DFT results

PET-OMAD-S (machine-learned potential) predicts that Mg2ZnPAs (P3m1) has an elastic constant C44 of 26.43 GPa. DFT (PBEsol) gives MgZrRuZn (F-43m) a formation energy of -0.20 eV/atom. rev-vdW-DF2 gives 3R-WS2 (R3m) a formation energy of -1.02 eV/atom. Experimentally, WS2 (C7, P63/mmc) has a formation enthalpy of -259.4 kJ/mol (298.15 K). DFT (PBEsol) predicts that RuW2NbO8 (Cmmm) (at 3 gigapascals) has a longest distance from Ru to its first shell of neighbours of 2.039 Å and a change in volume of -1.047 %. DFT (r2SCAN) gives ordered KBr0.5I0.5 (P4/mmm) a formation energy of -1.95 eV/atom. DFT (r2SCAN) gives Li2AgBi (Cmcm) a volume of 21.8 Å³/atom. When Li2AgBi (F-43m) is measured, the volume is 19.10 Å³/atom (diffraction). revPBE gives chalcopyrite MgSiN2 (I-42d) (uniaxial strain ε = -1% along [001]) a volume of 11.0 Å³/atom. DFT (LDA) predicts that GaBNAs (P-6m2) has a calculated band gap of 0.71 eV. DFT (PBE) predicts that CrFe11Si4 (R-3m) has a net magnetic moment of 0.80 μB/atom. RPBE predicts that Zr3Mo3GaSn (R3) has a density of states within about 0.2 eV of the Fermi level of 1.115 states/eV per atom. hybrid DFT (HSE06) gives ordered Ge0.3Si0.7 (R3m) a calculated band gap of 1.09 eV. In experiments on Ge0.3Si0.7 (alloy, amorphous), the optical gap is 1.55 eV (film, hydrogenated (a-Si1-xGex:H), glow discharge). DFT (PBEsol) gives LiI (Fm-3m) a bulk modulus of 23 GPa. Measurements on LiI (Fm-3m) find a bulk modulus of 19.2 GPa. DFT (PBE) predicts that TaCr5N6 (C2/m) has a density of states within about 0.4 eV of the Fermi level of 0.671 states/eV per atom. RPBE predicts that AlB2-type ScB2 (uniaxial strain ε = +2% along [11-20]) has a calculated band gap of 0.00 eV. Experiment gives unstrained ScB2 (P6/mmm) a band gap of 0 eV (a metal, no gap). DFT (PBE) predicts that ordered In0.2Al0.8P (R3m) (uniaxial strain ε = -2% along [0001]) (remark: without LO-TO splitting) has a highest zone-center phonon frequency of 467 cm-1. DFT (LDA) gives ZrCo2 (Fd-3m) a lattice constant a of 6.741 Å, a density of 9.069 g/cm³ and a mean distance to the nearest neighbour of 2.520 Å. Measurements on it find a = 6.9 Å (C15) and a density of 8.46 g/cm³. DFT (PBE) gives Sr2RhO4 (I4/mmm) a density of 5.782 g/cm³, a mean distance to the nearest neighbour of 2.132 Å, a lattice constant a of 3.927 Å, a lattice constant c of 12.75 Å and a mean distance from the Rh site to its 6 nearest neighbours of 1.998 Å. As measured, it has a = 3.85, c = 12.9 Å (K2NiF4 type, sample not phase-pure, X-ray diffraction). DFT (r2SCAN) gives FeB-type TiSi (Pnma) (+2% uniaxial strain along [001]) (remark: without LO-TO splitting) a highest zone-center phonon frequency of 461 cm-1. EAM (force field) predicts that W3Ag (P2/m) has a shear modulus (Hill average) of 108.1 GPa, a Young's modulus (Hill average) of 283.3 GPa, a Poisson's ratio (Hill average) of 0.310, a longitudinal speed of sound in a polycrystal of 4.899 km/s, a transverse speed of sound in a polycrystal of 2.571 km/s and an elastic Debye temperature of 334.7 K. PW91 predicts that ordered ZnS0.5Se0.5 (P3m1) ((0001) plane strained biaxially by +1%) has a hole mass (harmonic mean over directions) of 0.341 m_e. DFT (PBE) predicts that Li2PdH4 (I4/mmm) (-1.5% biaxial strain in the (001) plane) has a strain normal to the (001) plane of 0.335 %. DFT (r2SCAN) predicts that a two-dimensional crystal of Tl3Ga3Se4Te2 (remark: doubtful) has an electron affinity of 5.02 eV. DFT (PBE) predicts that TmCo2As2 (P4/nmm) has a volume of 15.5 Å³/atom. DFT (r2SCAN) predicts that GaIn2BN4 (Pm) has a mean electron effective mass of 0.17 m_e. DFT (PBEsol) predicts that ordered Hf0.5Zr0.5SiO4 (Amm2) (at 1.5 gigapascals) has a volume of 10.7 Å³/atom. MS2 predicts that ordered CsSnCl1.5Br1.5 (Pmm2) ((001) plane strained biaxially by +1.2%) has a mean electron effective mass of 0.24 m_e. DFT (PBEsol) gives GeSnO3 (Pm-3m) a bulk modulus of 171 GPa. GLLB-SC gives CdZnSe2 (R3m) a calculated band gap of 1.40 eV. As measured, CdZnSe2 (alloy, F-43m) has a band gap of 2.1 eV (experimental value quoted from Adachi's 2009 compilation). DFT (LDA) predicts that PtNiSi2 (Pmn21) (-2.4% biaxial strain in the (001) plane, other dimensions held) has a mean distance to the nearest neighbour of 2.302 Å, a shortest distance from Si to its first shell of neighbours of 2.301 Å and a longest distance from Si to its first shell of neighbours of 2.648 Å. DFT (PBEsol) predicts that breithauptite (NiSb) (P63/mmc) (initially P63/mmc) has a bulk modulus of 129 GPa. HSE06@PBE predicts that Ba3HfSn2O9 (P4/mmm) (-2% biaxial strain in the (001) plane) has a calculated smallest direct gap of 3.679 eV. SCAN predicts that a sheet of WTe2 (+0.75% biaxial strain in its plane) has a mean electron effective mass of 0.26 m_e.